Computed values

We ran SevenNet-l3i5+D3(BJ) (machine-learned potential) on Pb2HfTiO6 [P4mm] and found that its lowest optical phonon at the zone centre (negative if imaginary) is 38.99 cm⁻¹. We ran vdW-DF-cx on CdCl2-type cobalt chloride (+1.6% strain applied along the [11-20] axis) and found that its volume is 19.0 Å³/atom. In experiments on unstrained CoCl2 (R-3m), the volume is 21.09 Å³/atom (diffraction). We ran r2SCAN+rVV10 on rhombohedral PbSiPAs [#160] (at 8 GPa) and found that its mean Fermi velocity is 11.22 10⁵ m/s. When orthorhombic Pt3Ag [#65] (-0.5% strain applied along the [001] axis) is calculated with PBEsol (remark: doubtful), the mean Fermi velocity is 4.615 10⁵ m/s. We ran PBE on TiNbSi4 [F222] and found that its density of states within about 0.2 eV of the Fermi level is 0.263 states/eV per atom. When tetragonal GdRh4In2Ge4 [#121] is calculated with PBE+U, the lattice constant a is 6.940 Å and the lattice constant c is 8.726 Å. We ran PBE on a sheet of ZrTe2 (+1.5% biaxial strain in its plane) and found that its density of states within about 0.2 eV of the Fermi level is 0.302 states/eV per atom. When orthorhombic IrCoNiSi6 [#44] is calculated with PBEsol, the formation energy is -0.55 eV/atom.